- cubic lithium calcium gold germanide (LiCaAuGe) (F-43m): DFT-PBEsol volume 18.1 Å³/atom
- TiO(SeO4) (Pnma): r²SCAN+rVV10 volume 12.8 Å³/atom
- rhombohedral magnesium manganese oxide (MgMnO3) (R-3): r²SCAN+U volume 9.7 Å³/atom
- Na3LuF6 (Pc): DFT (r2SCAN) volume 13.6 Å³/atom
- trigonal BaSiTeO6 (P312): DFT (r2SCAN) volume 14.0 Å³/atom
- tetragonal TiO(SO4) (P4/n): r²SCAN+rVV10 volume 11.0 Å³/atom; vs lab value: TiO(SO4) (Pnma): volume 12.95 Å³/atom (298 K, diffraction)
- AuGaAl (F-43m): DFT (r2SCAN) volume 18.3 Å³/atom
- Ra3BaAs2 (P-3m1): DFT (r2SCAN) volume 57.6 Å³/atom
- Li2HgGeO4 (I-42m): DFT (r2SCAN) volume 11.8 Å³/atom
- In2AlAsTe3 (Pm): DFT-PBE volume 33.6 Å³/atom
- monoclinic NbTe2: vdW-DF3-opt2 volume 26.0 Å³/atom; vs lab value: volume 26.20 Å³/atom (diffraction)
- tetragonal calcium thallium lead hydride (CaTl5PbH) (P4/nmm): r²SCAN+rVV10 volume 25.9 Å³/atom
- Li2NiF4 (Imma): r²SCAN+U volume 10.1 Å³/atom
- hexagonal Hf5GaSn3 intermetallic (P63/mcm): DFT (r2SCAN) volume 20.7 Å³/atom
- cubic cesium rubidium aluminum chloride (Cs2RbAlCl6) (Fm-3m): r²SCAN+rVV10 volume 30.9 Å³/atom
- cubic CaMgZn4 intermetallic (F-43m): DFT (r2SCAN) volume 17.9 Å³/atom
- cubic BaPtSn intermetallic (P213): DFT (r2SCAN) volume 30.4 Å³/atom
- Li5Pt2 (P4/mbm): r²SCAN+rVV10 volume 14.9 Å³/atom
- trigonal silver platinum chloride (Ag2PtCl6) (P-31m): r²SCAN+rVV10 volume 21.8 Å³/atom
- tetragonal Li2CaSiO4 (I-42m): DFT-PBEsol volume 10.2 Å³/atom; vs lab value: volume 10.33 Å³/atom (diffraction)
- monoclinic Li2CeBr2Cl4 (C2/m): r²SCAN+rVV10 volume 25.6 Å³/atom
- tetragonal strontium titanium oxide (Sr2Ti2O5) (P4/mmm): DFT (r2SCAN) volume 13.2 Å³/atom
- Cs3PtAu2 (P63/mmc): r²SCAN+rVV10 volume 37.1 Å³/atom
- triclinic Hf3GeO8 (P1): DFT (r2SCAN) volume 11.1 Å³/atom
- rhombohedral Li2ZnIn2 intermetallic (R-3m): DFT (r2SCAN) volume 18.8 Å³/atom
- ThSi2-type BaGe2: r²SCAN+rVV10 volume 27.7 Å³/atom; vs lab value: volume 27.76 Å³/atom (diffraction)
- trigonal TlSb(PO4)2 (P-3): DFT (r2SCAN) volume 14.6 Å³/atom
- monoclinic ThOCl2 (P21/m): r²SCAN+rVV10 volume 21.4 Å³/atom
- orthorhombic barium palladium sulfide (BaPdS2) (Cmcm): r²SCAN+rVV10 volume 25.3 Å³/atom
- 2H-MoTe2 (P63/mmc): rev-vdW-DF2 volume 25.4 Å³/atom; vs lab value: volume 24.96 Å³/atom (diffraction)
- hexagonal magnesium tantalum carbide (MgTa2C) (P63/mmc): DFT (r2SCAN) volume 15.6 Å³/atom
- NaOH·2H2O (Pmm2): r²SCAN+rVV10 volume 7.7 Å³/atom